ordered Hf₀.₈₇₅Zr₀.₁₂₅O₂ (P1̄, #2) | r2SCAN meta-GGA | shear modulus of elasticity 102 GPa | Young's modulus 262 GPa
Ag2CdSiS4 (Pmn21) | r2SCAN meta-GGA | enthalpy of formation -0.58 eV per atom
Hf2TiSi2 (P4/mbm) | DFT (PBEsol) | crystallographic density D_x 9.12 g/cm³ | ΔE vs. competing phases 41 meV atom⁻¹ | Fermi-level density of states 0.84 per eV per atom
W₂Ta₃ (I4/mmm, #139), (110) face | DFT (PBEsol) | WF 4.84 eV
1T-TiSe2 (P-3m1) | r2SCAN+rVV10 | volume per atom 22.1 Å^3/atom; vs lab value: volume 21.60 Å³/atom (diffraction)
NaHSO4·H2O (Cc), (010) surface | r2SCAN+rVV10 | surface energy per unit area 0.30 J/m2
Nb₄Ca₅O₁₅ (P3̄c1, #165) | r2SCAN meta-GGA | net magnetic moment μ 0.00 μB/atom
CuRh₅La₈ (I4̄, #82) | r2SCAN meta-GGA | volume per atom 26.2 Å^3/atom